formula	symmetry	case	method	remark	result	experiment
Ba2PtNiSb2	P-6m2	-	LDA	-	V/N 27 Å^3/atom	-
FeAg2CuO4	No. 10	-	TASK	-	net spin moment 0.6 μ_B/atom	-
Ag3Ru4	No. 166	-	PBEsol	-	V/N 15 Å^3/atom	-
Sr2FeWO6	No. 225	ferromagnetic order	PBEsol	doubtful	V/N 12 Å^3/atom	Sr2FeWO6 (P21/c): volume = 12.57 Å³/atom (diffraction)
CaCdZn2O4	No. 156	-	r2SCAN	-	V/N 14 Å^3/atom	-
Na3VSe4	No. 71	-	r2SCAN	doubtful: it includes the strain energy of another functional's geometry	formation enthalpy -0.9 eV atom⁻¹	-
InAl5PSb5	No. 156	-	r2SCAN	-	V/N 29 Å^3/atom	-
Mn2PtIn3	P4/mmm	-	PBEsol	-	formation enthalpy 0.0 eV atom⁻¹	-
WAs	P4/nmm	-	RPA@r2SCAN	-	formation enthalpy 0.1 eV atom⁻¹	-
Ba4Ta2O9	P63/m	-	r2SCAN	-	minimum optical phonon frequency ω_min at the Γ point (imaginary modes negative) 37.77 cm⁻¹; average ε∞ 3.634; direction-averaged n(0) 1.906; linear birefringence (e-ray index minus o-ray index) -0.103	-
MgCdZn2O4	R3m	+2% biaxial strain in the (11-20) plane	r2SCAN	-	unit-cell parameter a 3.325 Å; lattice constant c 33.64 Å; ρ 5.231 g/cm3; mean NN distance 2.003 Å; d_min(O–first shell) 1.958 Å; first-shell O bond distance (max.) 2.232 Å	-
Y5TiZn6	No. 71	-	r2SCAN+D3(BJ)-ATM	-	V/N 21 Å^3/atom	-
In4NP2As	No. 25	-	r2SCAN	-	formation enthalpy -0.2 eV atom⁻¹	-
oxammite (C2H10N2O5)	-	at 8 GPa	LAK	-	electron effective mass 1.39 m0	-
Sc4IrCu3	I4/mmm	I4/mmm order with 50% unlike pairs	r2SCAN+rVV10	-	formation enthalpy -0.5 eV atom⁻¹	-
Ti2VMo2	No. 166	at 6 GPa	HSE06	-	calculated E_gap 0.0 eV	-
BaYAgSe3	No. 63	-	r2SCAN	-	V/N 27 Å^3/atom	volume = 26.36 Å³/atom (diffraction)
Cs2AgAuS2	No. 40	-	r2SCAN	doubtful: the gap is so narrow that the bands may be inverted	hole conductivity effective mass (directional harmonic mean) 0.193 m0	-
Ag2S3	No. 166	at 7.5 GPa	r2SCAN+D3(BJ)	-	relative volume change -6.468 %	-
Cd5Zn2Se2Te5	No. 160	[0001] axis strained uniaxially by +0.8%	SevenNet-0 (machine-learned potential)	-	V/N 33 Å^3/atom	-
Rb2MnI4	I4/mmm	-	PBEsol	not the ground state	V/N 41 Å^3/atom	-
SiGe2C	No. 156	-	rev-vdW-DF2	-	density of states within about 0.2 eV of the Fermi energy 0.285 states/eV per atom	-
trigonal Se	No. 152	+2.25% shear, axes [0001] and [1-100]	r2SCAN+D3(BJ)	doubtful: it relaxed to a cell whose proportions differ from the given one's by over 8%	strain energy 0.966 meV per atom; tangential stress 0.508 GPa	-
SrLaGaO4	I4mm	-	PBEsol	-	formation enthalpy -2.8 eV atom⁻¹	-
Nb6Co7 mu phase	-	[0001] axis strained uniaxially by -2%	PBEsol	-	mean transverse strain ε_trans 0.592 %	-
Ta5Pd2	No. 139	[100] axis strained uniaxially by +3.6%	PBEsol	-	V/N 17 Å^3/atom	-
Co3Cu7	No. 12	-	OFR2	doubtful: it includes the strain energy of another functional's geometry	formation enthalpy 0.2 eV atom⁻¹	-
layered perovskite Sr2MoO4	-	-	LDA	-	density of states within about 0.2 eV of the Fermi energy 0.366 states/eV per atom	-
CrCu7	No. 225	-	PBEsol	-	V/N 12 Å^3/atom	-
Sr3Bi2Se6	No. 166	-	MACE-MPA-0+D3(BJ) (machine-learned potential)	without LO-TO splitting	highest Γ-point phonon frequency 196 cm⁻¹	-
NbW2S3Se3	No. 156	-	LDA	-	calculated E_gap 0.0 eV	-
URhAl	No. 189	[0001] axis strained uniaxially by +2.25%	PET-OMat-S (machine-learned potential)	-	V/N 19 Å^3/atom	unstrained URhAl (P-62m): volume = 18.79 Å³/atom (diffraction)